First-principles data

compound  symmetry  case  functional  remark  result  observed
ordered Al₀.₈Ga₀.₂N  R3m  -  DFT (PBEsol)  -  lattice constant a 3.113 Å; lattice constant c 38.12 Å  -
CuAg2TaS2Te2  Cmm2  -  PET-OMat-S (machine-learned potential)  -  energy of formation -0.4 eV/atom  -
YSc₂Al₂N₅ (yttrium scandium aluminum nitride)  C2/m  -  SevenNet-0 (machine-learned potential)  -  energy of formation -1.5 eV/atom  -
Janus SnSSe  -  isolated sheet, 4L  HSE06 hybrid DFT  doubtful: the run may have ended in a false, metastable or unconverged electronic or spin state  calculated band gap 1.2 eV  SnSSe (alloy, P-3m1): band gap = 1.59 eV (nanostructure, diffuse reflectance)
ordered AlAs₀.₅Sb₀.₅  P3m1  -  DFT (PBE)  -  energy of formation -0.3 eV/atom  -
Mo₂SeS₂Te  -  isolated sheet  PET-MAD-S 1.6 (machine-learned potential)  -  energy of mixing from Mo2S3Te and Mo2Se3Te as such sheets -4.830 meV/atom  -
Y2O3  R-3c  (0001) surface, 7.6 Å film  DFT (PBE)  -  ionization energy 3.9 eV  -
PbS (lead sulfide)  P6₃mc  (101̄0) face, slab thickness = 14.2 Å  PW91  -  ionization energy 4.9 eV  PbS (Fm-3m): ionisation energy = 5 eV (photoemission threshold)
WMoS₂Se₂  -  substitutional arsenic on the selenium site (AsSe) (next to 1 Mo and 2 W) in a sheet, 1 in every 12 substituted  r2SCAN+rVV10  doubtful  work function 6.1 eV  -
NbMoS4  C2/m  sheet, 1 layer  PBE+D3(BJ)  -  energy of formation -1.0 eV/atom  -
Co₂NiSi₆ (cobalt nickel silicide)  P3̄m1  (112̄0) face, slab thickness = 3.8 Å  DFT (PBE)  -  work function 4.7 eV  -
GaSn intermetallic  -  (100)-oriented film, roughly 11 angstroms thick  r2SCAN meta-GGA  -  density of states within about 0.2 eV of the Fermi level 0.471 states/eV per atom  -